Computed values

When triclinic C<sub>14</sub>H<sub>14</sub>N<sub>4</sub>O<sub>6</sub> (space group P-1, no. 2) is calculated with r2SCAN+D3(BJ), the cell volume per atom is 8.7 Å^3/atom. As measured, C14H14N4O6 (P-1) has a volume of 9.58 Å³/atom (150 K, diffraction).
We ran r2SCAN on rhombohedral NiAg<sub>2</sub>Cu<sub>4</sub> (space group R3m, no. 160) (at 5 GPa) and found that its lattice parameter a is 2.639 Å, its length of lattice vector c is 44.20 Å, its theoretical density is 9.878 g/cm³, its mean nearest-neighbour distance is 2.516 Å, its shortest Ni nearest-neighbour distance is 2.447 Å and its maximum distance from Ni to its first-shell neighbors is 2.673 Å.
When V3MnGa2C2 (space group P-6m2) is calculated with PET-OMat-S (machine-learned potential), the formation energy is -0.45 eV atom⁻¹.
We ran PET-MAD-S 1.6 (machine-learned potential) on rhombohedral Nb<sub>5</sub>W<sub>2</sub> (space group R-3m, no. 166) and found that its Voigt–Reuss–Hill shear modulus is 34.86 GPa, its Hill-averaged Young's modulus is 96.74 GPa, its elastic constant C<sub>11</sub> is 191.5 GPa, its elastic constant C<sub>12</sub> is 121.6 GPa, its elastic constant C<sub>13</sub> is 120.4 GPa and its elastic constant C<sub>33</sub> is 185.6 GPa.
We ran MACE-MPA-0 (machine-learned potential) on tetragonal Pb<sub>5</sub>Bi<sub>2</sub>OSe (space group P4/mmm, no. 123) and found that its minimum optical phonon frequency ω<sub>min</sub> at the Γ point (imaginary modes negative) is -129.5 cm-1.
We ran rev-vdW-DF2 on Hf3AuN (space group Pm-3m, cubic) and found that its average DOS within approximately ±0.2 eV of the Fermi level is 0.531 states/eV per atom.
When trigonal MnFe<sub>2</sub>Co<sub>4</sub>Ni<sub>2</sub> (space group P3m1, no. 156) is calculated with PET-OMat-S (machine-learned potential), the Voigt–Reuss–Hill shear modulus is 76.71 GPa, the Hill-averaged Young's modulus is 196.8 GPa, the elastic constant C<sub>11</sub> is 293.3 GPa, the elastic constant C<sub>12</sub> is 107.2 GPa, the elastic constant C<sub>13</sub> is 57.21 GPa and the elastic constant C<sub>33</sub> is 327.2 GPa.
When SiI4 (space group I-43m) is calculated with SevenNet-l3i5+D3(BJ) (machine-learned potential), the cell volume per atom is 47.7 Å^3/atom. As measured, SiI4 (Pa-3) has a volume of 42.98 Å³/atom (diffraction).
We ran vdW-DF-cx on TaPt4S6Se4 (space group P3m1) (remark: doubtful: it includes the strain energy of another functional's geometry) and found that its formation energy is -0.55 eV atom⁻¹.
When rhombohedral H<sub>4</sub>GeNBr<sub>3</sub> (space group R3, no. 146) is calculated with rev-vdW-DF2 (remark: doubtful: it relaxed to a cell whose proportions differ from the given one's by over 8%), the m<sub>h</sub>* (harmonic average over directions) is 0.187 m_e, the Voigt–Reuss–Hill shear modulus is 6.77 GPa, the Hill-averaged Young's modulus is 16.94 GPa, the elastic constant C<sub>11</sub> is 31.73 GPa and the elastic constant C<sub>12</sub> is 13.62 GPa.
When AlTeF (space group P-1) is calculated with HSE06+D3(BJ), the computed energy band gap is 2.66 eV.
We ran r2SCAN on trigonal ZnBeSeTe (space group P3m1, no. 156) and found that its cell volume per atom is 22.8 Å^3/atom.
We ran PET-MAD-S 1.6 (machine-learned potential) on In3RbNa2BiAs (space group P3m1) and found that its minimum optical phonon frequency ω<sub>min</sub> at the Γ point (imaginary modes negative) is 10.73 cm-1.
We ran WC on Y2BiS2 (space group I4/mmm) and found that its average DOS within approximately ±0.2 eV of the Fermi level is 0.439 states/eV per atom.
When tetragonal TiNi<sub>2</sub>Al<sub>5</sub> (space group I4/mmm, no. 139) is calculated with PET-OMat-S (machine-learned potential), the Voigt–Reuss–Hill shear modulus is 84.06 GPa, the Hill-averaged Young's modulus is 205.7 GPa, the elastic constant C<sub>11</sub> is 239.4 GPa, the elastic constant C<sub>12</sub> is 57.14 GPa, the elastic constant C<sub>13</sub> is 76.76 GPa and the elastic constant C<sub>33</sub> is 216.1 GPa.
When trigonal H<sub>2</sub>Cd<sub>2</sub>O<sub>3</sub> (space group P-3m1, no. 164) is calculated with LDA, the bulk modulus B is 78 GPa.
When orthorhombic Mo<sub>3</sub>Pt<sub>3</sub>Co<sub>2</sub> (space group Pmm2, no. 25) (under +1.5% shear between [001] and [100]) is calculated with BLYP, the average DOS within approximately ±0.2 eV of the Fermi level is 0.998 states/eV per atom, the spin polarization near the Fermi level is -20.11 % and the maximum site-projected spin moment is 1.353 Bohr magnetons.
When rhombohedral ordered Cd<sub>0.25</sub>Hg<sub>0.75</sub>S<sub>0.5</sub>Te<sub>0.5</sub> (space group R3m, no. 160) (+1% [1-100] uniaxial strain) is calculated with PBEsol, the elastic strain energy is 0.231 meV per atom and the tension-positive uniaxial stress is 0.331 GPa.
We ran MACE-MPA-0+D3(BJ) (machine-learned potential) on SrCa2Al4O9 (space group R32) and found that its formation energy is -3.17 eV atom⁻¹.
We ran LDA on TiP-type HfAs (space group P63/mmc) (+2% biaxial strain in the (0001) plane) and found that its average DOS within approximately ±0.2 eV of the Fermi level is 0.297 states/eV per atom, its elastic strain energy is 8.301 meV per atom and its half-trace of the in-plane stress tensor (compression negative) is 3.607 GPa.
We ran HSE06 on monoclinic BaTa<sub>2</sub>Se<sub>2</sub>S<sub>4</sub> (space group Cm, no. 8) (at 2 GPa) and found that its electron band mass is 1.10 m_e.
When hexagonal TiWInC (space group P6<sub>3</sub>mc, no. 186) is calculated with r2SCAN, the elastic constant C<sub>33</sub> is 301.9 GPa, the elastic constant C<sub>44</sub> is 114.3 GPa, the isotropic Poisson ratio (VRH) is 0.235, the speed of sound (longitudinal, polycrystalline) is 5.616 km/s, the speed of sound (shear waves, polycrystal) is 3.304 km/s and the Debye temperature (elastic) is 446.3 K.
We ran N12-SX on trigonal Ge<sub>2</sub>Ga<sub>2</sub>S<sub>5</sub> (space group P-3m1, no. 164) ((0001) biaxial strain, ε = -1.2%) and found that its computed energy band gap is 0.00 eV.
When BaLi4Sb2 (space group R-3m) (+2.25% shear strain between [0001] and [11-20]) is calculated with PBEsol+D3(BJ), the computed energy band gap is 0.30 eV.